Q: What does PET-OMAD-S (machine-learned potential) give for L12 AuPd3 (space group Pm-3m, no. 221)?
A: The bulk elastic modulus is 173 GPa.

Q: What does PET-OMat-S (machine-learned potential) give for tetragonal BaHf2O6Sr (space group P4/mmm, no. 123)?
A: The modulus of rigidity (Hill average) is 98.19 GPa, the E_VRH is 244.5 GPa, the C11 is 320.5 GPa, the C12 is 80.88 GPa, the C13 is 78.53 GPa and the C33 is 321.7 GPa.

Task: estimate the rVV10+U result for K2MnF6 (space group Fm-3m).
Answer: highest spin moment of any atom 2.896 μ_B

Q: What does PET-OMat-S (machine-learned potential) give for AgSn2 (space group Fm-3m) (remark: without LO-TO splitting)?
A: The highest Γ-point phonon frequency is 110 cm⁻¹.

Task: estimate the HSE06@PBE result for Sb4Se3Te3 (space group Pmn21) (+1% biaxial strain in the (010) plane).
Answer: calculated energy gap 0.64 eV
Experiment gives unstrained Sb2Se1.5Te1.5 (alloy) an optical gap of 0.09 eV (optical properties).

Task: estimate the DFT-LDA result for MnCl2 (space group C2/m) (+2.25% shear strain between [100] and [010]).
Answer: highest spin moment of any atom 4.305 μ_B

Task: estimate the MACE-MPA-0 (machine-learned potential) result for KAu5 (space group P6/mmm).
Answer: formation energy per atom -0.22 eV per atom

Q: What does SevenNet-l3i5 (machine-learned potential) give for monoclinic AlLi2NiO4 (space group C2/m, no. 12) ((001) biaxial strain, ε = +0.75%)?
A: The average volume per atom is 8.5 Å³ per atom.

Task: estimate the DFT (PBEsol) result for a two-dimensional crystal of lead bromide (PbBr2).
Answer: calculated energy gap 2.67 eV

Q: What does DFT (PBE) give for GaP (space group R-3m) (-0.8% biaxial strain in the (10-10) plane)?
A: The average volume per atom is 20.7 Å³ per atom.
In the lab, unstrained GaP (F-43m) shows a volume of 20.24 Å³/atom (diffraction).

Task: estimate the DFT (PBEsol) result for rhombohedral manganese sulfide (MnS) (space group R-3m, no. 166).
Answer: frequency of the highest optical mode at Γ in the computed cell 294.1 cm⁻¹ and highest spin moment of any atom 4.040 μ_B
In the lab, MnS (α, Fm-3m) shows an ordered moment of 5 μB (for Mn, low temperature, neutron diffraction).

Q: What does DFT-LDA give for tetragonal PbSi14Sn (space group P-42m, no. 111) (using the SnGeSi14 cell parameters)?
A: The calculated energy gap is 0.00 eV.

Q: What does DFT (PBE) give for hexagonal InN2Sc (space group P-6m2, no. 187) (+3.6% [0001] uniaxial strain)?
A: The strain energy Es is 8.072 meV/atom and the stress along the uniaxial loading direction (positive for tension) is 4.904 GPa.

Q: What does HSE06@PBE give for Mo4S7Se (space group Cm) (+1.5% uniaxial strain along [010])?
A: The calculated minimum direct band gap is 1.872 eV.

Q: What does DFT (PBE) give for LiNbO3-type magnesium metasilicate (+2.4% biaxial strain parallel to (0001), zero out-of-plane strain)?
A: The orientationally averaged effective hole mass (harmonic average) is 1.886 m₀, the strain energy Es is 16.57 meV/atom and the average in-plane stress (tensile positive) is 12.63 GPa.

Task: estimate the DFT (PBE) result for tetragonal AgCuZn2 (space group P4/mmm, no. 123) (uniaxially strained by +4.5% along [110], zero transverse strain).
Answer: electronic DOS in a window of about ±0.2 eV centered on the Fermi energy 0.261 states/eV per atom, avg. Fermi velocity vF 11.93 10⁵ m/s, strain energy Es 12.64 meV/atom and stress along the uniaxial loading direction (positive for tension) 6.145 GPa

Q: What does DFT (PBE) give for gamma-MoC (space group P-6m2) (at 9 GPa)?
A: The minimum optical phonon frequency ω_min at the Γ point (imaginary modes negative) is 548.5 cm⁻¹.

Task: estimate the MACE-MPA-0+D3(BJ) (machine-learned potential) result for W2Mo2S3Se5 (space group P3m1).
Answer: average volume per atom 19.5 Å³ per atom

Task: estimate the DFT (PBE) result for monoclinic CdPd2Pt (space group C2/m, no. 12) (+2.25% biaxial strain parallel to (100), zero out-of-plane strain).
Answer: electronic DOS in a window of about ±0.2 eV centered on the Fermi energy 0.875 states/eV per atom and avg. Fermi velocity vF 3.178 10⁵ m/s

Task: estimate the SevenNet-l3i5 (machine-learned potential) result for monoclinic AlGaN2 (space group Cm, no. 8) ((001) biaxial strain, ε = +1.2%).
Answer: average volume per atom 11.3 Å³ per atom

Task: estimate the GFN1-xTB (tight binding) result for monoclinic Ga2InN3 (space group Cm, no. 8) ((100) biaxial strain, ε = -1%).
Answer: average volume per atom 14.1 Å³ per atom

Task: estimate the DFT (PBE) result for 2H-gold (+1% biaxial strain parallel to (11-20), zero out-of-plane strain) (remark: without LO-TO splitting).
Answer: highest Γ-point phonon frequency 122 cm⁻¹

Task: estimate the DFT-LDA result for a two-dimensional crystal of S6Sn2Ti.
Answer: valence band maximum below the vacuum level 6.48 eV

Q: What does DFT (PBE) give for MgCdSSe (space group P3m1) (-1.2% biaxial strain in the (10-10) plane)?
A: The strain energy Es is 1.871 meV/atom and the average in-plane stress (tensile positive) is -0.867 GPa.